Calculated properties

| crystal | symmetry | functional | mean atomic volume [Å³/atom] | measured |
|---|---|---|---|---|
| BaMoS$_3$ | Pm, No. 6 | DFT (r2SCAN) | 27.5 | - |
| LaAgRuO$_4$ | Pmc2$_1$, No. 26 | DFT (r2SCAN) | 14.6 | - |
| Zr$_2$VSi | P4$_2$/n, No. 86 | DFT (r2SCAN) | 19.0 | - |
| LaBi$_3$O$_6$ | C2/c, No. 15 | r2SCAN+rVV10 | 18.0 | - |
| CO2 | C2 | optB86b-vdW | 10.1 | CO2 (Pa-3): volume 14.82 Å³/atom (150 K, diffraction) |
| ScAlSiO$_5$ | P$\bar{1}$, No. 2 | DFT (r2SCAN) | 10.4 | - |
| BeMnSiO$_4$(OH) | P2$_1$/c, No. 14 | DFT (r2SCAN) | 9.4 | - |
| ordered Sc$_{0.75}$Ga$_{0.25}$N | Pmn2$_1$, No. 31 | DFT (r2SCAN) | 11.6 | - |